Calculated properties

PbSc2Se4 (P2/m) was studied in hybrid DFT (HSE06), where its calculated band gap including spin-orbit coupling equals 1.55 eV and its signed distance to the hull of all other phases (positive above) equals 22 meV per atom.
Within hybrid DFT (HSE06), BaPbHf₂(BO₃)₄ (#148) is found to have a calculated band gap including spin-orbit coupling of 5.08 eV.
Within hybrid DFT (HSE06), Sr2CaHgB4O10 (P-1) is found to have a calculated band gap including spin-orbit coupling of 4.00 eV.
1T-SnSe₂ (temperature: 300, carriers: holes, doping: 20) was studied in r2SCAN's bands with HSE06's correction to the gap (with spin-orbit coupling), where its calculated band gap including spin-orbit coupling equals 0.97 eV. When it is measured, the band gap is 1.2 eV (300 K, optical absorption).
Within r2SCANh, NaAu₃Ga₄S₈ (#1) is found to have a calculated band gap including spin-orbit coupling of 2.47 eV, a density of 5.22 g/cm3 and a signed distance to the hull of all other phases (positive above) of 33 meV per atom.
ZrRuTe (#216) (temperature: 900, carriers: holes, doping: 19) was studied in r2SCAN's bands with HSE06's correction to the gap (with spin-orbit coupling), where its calculated band gap including spin-orbit coupling equals 1.75 eV.
Within hybrid DFT (HSE06), Ga₄As₄H₄ICl₃ (#6) is found to have a calculated band gap including spin-orbit coupling of 1.58 eV.
SrGeO₃ (#221) (temperature: 300, bands: hse06, carriers: electrons, doping: 19) was studied in derived from HSE06 and from r2SCAN's bands fitted to HSE06's (with spin-orbit coupling), where its calculated band gap including spin-orbit coupling equals 2.01 eV. In experiments on it, the band gap is 2.8 eV (cubic perovskite).
CsRb₃Ba₄Fe₂Nb₆O₂₄ (#160) was studied in r2SCAN+U, where its calculated band gap including spin-orbit coupling equals 2.40 eV.
Within r2SCAN's bands with HSE06's correction to the gap (with spin-orbit coupling), PbSb2O6-type CaSb2O6 (P-31m) (temperature: 300, carriers: electrons, doping: 19) is found to have a calculated band gap including spin-orbit coupling of 4.75 eV. Experimentally, it has a band gap of 3.6 eV (layered structure).
Pb₄Zr₃TiO₁₂ (#8) was studied in hybrid DFT (HSE06), where its calculated band gap including spin-orbit coupling equals 3.77 eV and its density equals 7.84 g/cm3.
In3GaO6 (R3) (temperature: 300, carriers: electrons, doping: 19) was studied in r2SCAN's bands with HSE06's correction to the gap (with spin-orbit coupling), where its calculated band gap including spin-orbit coupling equals 3.05 eV.
Within r2SCAN's bands with HSE06's correction to the gap (with spin-orbit coupling), CdGe₆Te₇ (#146) (temperature: 600, carriers: holes, doping: 19) is found to have a calculated band gap including spin-orbit coupling of 0.42 eV.
Within hybrid DFT (HSE06), K3TlZn2Si2Te8 (P222) is found to have a calculated band gap including spin-orbit coupling of 1.77 eV, a density of 4.93 g/cm3 and a signed distance to the hull of all other phases (positive above) of 10 meV per atom.
SrCaAl₂Nb₂O₁₀ (#7) was studied in hybrid DFT (HSE06), where its calculated band gap including spin-orbit coupling equals 4.87 eV.
Within hybrid DFT (HSE06), Gd3Au5O12 (P-1) is found to have a calculated band gap including spin-orbit coupling of 3.07 eV, a density of 10.20 g/cm3 and a signed distance to the hull of all other phases (positive above) of 25 meV per atom.